r2SCAN+D3(BJ) run on CdI2-type TiTe2, biaxially strained by -2.4% in the (0001) plane finished: volume per atom = 26.3 Å³/atom [measured: unstrained TiTe2 (P-3m1): volume = 26.76 Å³/atom (diffraction)]